SevenNet-l3i5 (machine-learned potential) predicts that trigonal CSiO4 (P-3m1) has a formation energy per atom of -1.35 eV per atom.
CHGNet 0.3.0 (machine-learned potential) predicts that VZr (Pm-3m) (remark: not the ground state) has a V/N of 18.4 Å3/atom.
PBEsol predicts that hexagonal HfMoN2 (hafnium molybdenum nitride) (P-6m2) (-4.5% (0001) biaxial strain) has a V/N of 11.5 Å3/atom.
MACE-MPA-0 (machine-learned potential) predicts that tetragonal GeBiSbS4 (I-4m2) has a V/N of 24.1 Å3/atom.
PBE gives monoclinic YGaAlN3 (yttrium gallium aluminum nitride) (Cm) (uniaxially strained by -1.5% along [100]) a static k value of 13.5.
WC gives orthorhombic YVO3 (yttrium vanadium oxide) (Imma) (uniaxially strained by +2% along [010]) a N(E) within ~0.2 eV of EF of 0.510 states/eV per atom, a spin polarization near EF of 99.46 % and a largest atomic spin magnetic moment of 1.414 μB. Experiment gives unstrained YVO3 (low-temperature perovskite phase (below 75 K), Pnma) an ordered moment of 1.72 μB (single crystal, for V, neutron diffraction magnetic refinement).
vdW-DF2 predicts that VOCl (Pmmn) (-1.6% biaxial strain in the (001) plane) has a V/N of 17.2 Å3/atom. In experiments on unstrained VOCl (Pmmn), the volume is 16.44 Å³/atom (diffraction).
LDA predicts that hexagonal Hf-Mn-Sn compound HfMn6Sn6 (P6/mmm) has a net magnetization of 1.01 μB/atom.
rev-vdW-DF2 predicts that V3MoSe6Te2 (Pm) (on the lattice of W3MoSe6Te2) has a net magnetization of 0.15 μB/atom.
AM05 predicts that cubic SnTiO4 (tin titanium oxide) (F-43m) has a V/N of 26.7 Å3/atom.
PBE gives orthorhombic GeSiO4 (Cmmm) (uniaxially strained by +2.4% along [100]) a static k value of 14.9.
PET-OMAD-S (machine-learned potential) predicts that Ti2Nb2MoN5 (Cm) has a polycrystalline shear modulus in the Voigt-Reuss-Hill approximation of 105.9 GPa and a VRH-averaged elastic modulus E of 282.4 GPa.
HSE06@PBE predicts that trigonal tin(IV) oxide (P3121) has a theoretical band gap of 3.29 eV. When SnO2 (phase not stated) is measured, the band gap is 3.5 eV (before swift heavy ion irradiation).
PET-OMat-S (machine-learned potential) gives Ba2TiSnO6 (Amm2) (+0.8% uniaxial strain along [100]) a V/N of 14.2 Å3/atom.
LDA predicts that orthorhombic CuInSSe (I212121) (-1.5% (001) biaxial strain) has a first-shell Se bond distance (max.) of 2.568 angstrom and a strain perpendicular to the (001) plane of 2.017 %.
PBE gives tetragonal Ru-Cu-Al compound RuCuAl4 (P4/nmm) (+2% (001) biaxial strain) a strain perpendicular to the (001) plane of -1.816 %.